Computed values

Crystal; Symmetry; Case; Theory; Remark; Result; measured
chalcopyrite silver aluminum ditelluride; -; -0.8% equibiaxial strain in (110); r²SCAN; -; calculated minimum direct energy gap 1.725 eV; unstrained AgAlTe2 (I-42d): band gap = 2.35 eV
Ni2In3; P-3m1; +1.6% uniaxial strain along [11-20], other dimensions held; r²SCAN; -; lowest zone-centre optic mode frequency (negative when imaginary) 107.4 cm^-1; -
orthorhombic YGaAl2N4; Pmm2, no. 25; -; GAM; -; effective mass of electrons 0.28 m_0; -
CrB-type niobium monoboride; -; -1.6% equibiaxial strain in (001); PBEsol; without LO-TO splitting; ω_max(Γ) 595 cm^-1; -
monoclinic CuAlW2O8; C2/c, no. 15; -; PBEsol; doubtful; "one-third of the trace of the high-frequency dielectric tensor 8.696; n_avg (long-wavelength limit, mean over directions) 2.949"; -
tetragonal W3Al4; I4/mmm, no. 139; -; HSE06; -; enthalpy of formation -0.03 eV per atom; -
Ga4P3As; Pmm2; -; GFN1-xTB (tight binding); -; lowest zone-centre optic mode frequency (negative when imaginary) 69.06 cm^-1; -
monoclinic ordered InP0.4As0.4Sb0.2; Cm, no. 8; -; PBEsol; -; "isotropic shear modulus μ (Hill approximation) 27.08 GPa; E_VRH 70.01 GPa; polycrystalline Poisson's ratio ν (Hill average) 0.292; HV (empirical estimate) 4.089 GPa; longitudinal sound speed in the polycrystalline material 4.154 km s⁻¹; transverse acoustic velocity vT in polycrystalline form 2.250 km s⁻¹"; -
tetragonal YZrTe; P4/nmm, no. 129; -; r²SCAN; -; "density of states within about 0.2 eV of the Fermi energy 0.484 states/eV per atom; polarization-averaged intraband plasma energy 3.705 eV; free-carrier plasma energy in the ab plane 4.146 eV; intraband plasma energy for polarisation parallel to the c axis 2.610 eV; direction-averaged ρλ 19.62 10⁻¹⁶ Ω m²; basal-plane ρλ 16.61 10⁻¹⁶ Ω m²"; -
monoclinic TiNbMoSi6; P2, no. 3; -; vdW-DF-cx; -; density of states within about 0.2 eV of the Fermi energy 0.331 states/eV per atom; -
chalcopyrite zinc silicon diphosphide; I-42d, no. 122; +0.5% equibiaxial strain in (001); SOGGA11; -; calculated minimum direct energy gap 0.752 eV; unstrained ZnSiP2 (I-42d): smallest direct gap = 3.03 eV (80 K, thermoreflection)
cubic Lu2Zr2S7; Fd-3m, no. 227; -; HSE06; -; enthalpy of formation -1.75 eV per atom; -
monoclinic ordered LaSn0.25Ge0.75; Cm, no. 8; -2% equibiaxial strain in (010); PET-OMat-S (machine-learned potential); -; lowest zone-centre optic mode frequency (negative when imaginary) 52.94 cm^-1; -
trigonal Mg3Mn3Se4Te2; P3m1, no. 156; -; HSE06; not the ground state; "a-axis lattice constant 4.316 angstrom; lattice parameter c 21.20 angstrom; crystallographic density Dx 3.926 g/cc; ⟨dNN⟩ 2.602 angstrom; distance from selenium to the closest atom in its first coordination shell 2.557 angstrom; longest Se–X distance (X = first-shell neighbor) 2.614 angstrom"; -
NbPd2; Immm; -2% biaxial strain in the (100) plane; PET-OMat-S (machine-learned potential); -; atomic volume 15.7 Å3/atom; -
rhombohedral BaCu2In; R-3m, no. 166; at the lattice parameters of BaPt2In; HSE06; -; calculated energy gap 0.00 eV; -
orthorhombic Cs2PbClI2Br3; Fmm2, no. 42; -; r²SCAN; -; mean I NN distance 2.912 angstrom; -
tetragonal V3Mo2Rh; P4/mmm, no. 123; -; rSCAN; -; density of states within about 0.2 eV of the Fermi energy 0.764 states/eV per atom; -
CuHg2InS4; Cm; -; r²SCAN; -; lowest zone-centre optic mode frequency (negative when imaginary) 25.71 cm^-1; -
trigonal V5WC3; P3m1, no. 156; -; r²SCAN; -; "crystallographic density Dx 7.915 g/cc; ⟨dNN⟩ 2.030 angstrom; a-axis lattice constant 2.911 angstrom; lattice parameter c 13.57 angstrom; mean distance d_avg of the 3 nearest atoms from the V site 2.021 angstrom"; -
orthorhombic LaAuGa; Imm2, no. 44; -; r²SCAN; -; "electron-phonon interaction constant lambda 0.276; 300 K electron mean free path 7.815 nm"; -
K2BaMo2O8; R-3m; +2% uniaxial strain along [1-100]; MACE-MPA-0+D3(BJ) (machine-learned potential); -; "strain energy per atom 0.662 meV/atom; σ (uniaxial, tension positive) 0.593 GPa"; -
Zr2S; P63/mmc; +1.5% uniaxial strain along [0001]; r²SCAN; -; "density of states within about 0.2 eV of the Fermi energy 0.429 states/eV per atom; strain energy per atom 3.219 meV/atom; σ (uniaxial, tension positive) 3.242 GPa"; -
orthorhombic Al2NP; Pmc21, no. 26; -; DD-RSH-CAM; -; calculated minimum direct energy gap 1.603 eV; -
elpasolite caesium silver bismuth chloride; -; -1.6% equibiaxial strain in (001); HSE06; -; calculated energy gap 2.69 eV; unstrained Cs2AgBiCl6 (Fm-3m): optical gap = 2.61 eV (UV-vis absorption)
monoclinic RbK2InCl4; P2/m, no. 10; -; LDA; doubtful; directionally averaged hole effective mass (harmonic mean) 3.628 m_0; -
monoclinic ordered Hf0.5Ti0.5Se2; P21, no. 4; -; SevenNet-0+D3(BJ) (machine-learned potential); -; enthalpy of formation -1.13 eV per atom; -
cubic TaAlF6; Fm-3m, no. 225; -; PBEsol; -; atomic volume 22.6 Å3/atom; -
tetragonal Al2Se5; I4/m, no. 87; +1% equibiaxial strain in (001); r2SCAN+D3(BJ)-ATM; -; atomic volume 24.8 Å3/atom; -
triclinic GaB4As3PSb; P1, no. 1; -; PBEsol; -; "lowest zone-centre optic mode frequency (negative when imaginary) 142.8 cm^-1; one-third of the trace of the high-frequency dielectric tensor 11.49; n_avg (long-wavelength limit, mean over directions) 3.390"; -
rock-salt baria; -; -1.2% equibiaxial strain in (001); rigid-ion Morse (force field); -; atomic volume 20.4 Å3/atom; -
tetragonal RbMg4P2As; P4/mmm, no. 123; uniaxial strain ε = +3.6% along [100]; HSE06; -; lowest zone-centre optic mode frequency (negative when imaginary) 15.55 cm^-1; -